First-principles data

When Hf₂TiTe₆ [C2/m] is calculated with optPBE-vdW, the density of states within about 0.2 eV of the Fermi energy is 0.327 states/eV per atom. We ran DFT (LDA) on Al substituting for Si in ordered Ti₅Ge₁.₅Si₁.₅ [P6̄2m] (1 out of 6) (remark: doubtful: it includes the strain energy of another functional's geometry) and found that its ΔE_sub is 1.37 eV. We ran optB88-vdW on ordered Ba₀.₇₅Ca₀.₂₅(110) [P4/mmm] (16.9 Å thin film) and found that its work function is 2.68 eV. When a (010)-oriented film of IrGa₂O₆ (around 10 Å in thickness, indices relative to the ordered structure's axes, outermost O exchanged for S) is calculated with DFT-HSE06 (remark: doubtful), the calculated band gap is 0.41 eV. When GdNbO4 (C2/c) is measured, the optical gap is 4.93 eV (from a fit that allows for excitons, at an unstated temperature, by diffuse reflectance, on a powder). When P substituting for O (3-fold site) in gadolinium niobate [C2/c] (1 out of 16) is calculated with DFT-HSE06 (remark: doubtful), the calculated width of the largest electronic gap close to EF is 1.407 eV. We ran DFT-PBEsol on Na₂H₂Ni₃P₂O₁₀ [P1̄] (remark: doubtful: it relaxed to a cell whose proportions differ from the given one's by over 8%) and found that its calculated width of the largest electronic gap close to EF is 0.941 eV and its calculated highest occupied to lowest unoccupied eigenvalue gap is 0.941 eV. We ran r2SCAN+D3(BJ) on ordered Mg₀.₄Zn₀.₆S(100) [I4̄m2] (7.7 Å thin film) and found that its surface energy per unit area is 0.73 J/m². We ran DFT-r2SCAN on the (110) surface of MnRhPtAl [F-43m] (6.4 Å film) and found that its surface energy per unit area is 1.80 J/m². When a neutral La monovacancy in LaSc₂Zn [P4/mmm] (supercell of 32 atoms) is calculated with DFT-PBEsol, the density of states within about 0.4 eV of the Fermi energy is 1.263 states/eV per atom. We ran DFT-HSE06 on Ge substituting for Ga in ordered ZrPtGa₀.₅Al₀.₅ [P6̄m2] (1 out of 6) and found that its density of states within about 0.4 eV of the Fermi energy is 0.507 states/eV per atom. When Se substituting for S (site 1 of 6) in NbWMoS₆ [P3m1] (1 out of 24) is calculated with HSE12, the density of states within about 0.4 eV of the Fermi energy is 0.194 states/eV per atom. When a neutral Se monovacancy (site 2 of 4) in SnPt₂S₂Se₄ [P3m1] (supercell of 36 atoms) is calculated with r2SCAN+D3(BJ), the average displacement of first-nearest-neighbor atoms away from the defect site is 0.048 angstrom and the maximum change in position of a host atom is 0.072 angstrom.